Computed values

Calculations on indium gallium rhodium sulfide (InGaRhS4) (Imma) with r2SCAN yield an optical dielectric constant (real part, 633 nm) of 6.7 and an ε2 at 633 nm of 3.5.
Measurements on TiRh (P4/mmm) find a volume of 14.95 Å³/atom (diffraction). With r2SCAN, we obtain for L10 TiRh an atomic volume of 14.7 Å^3/atom.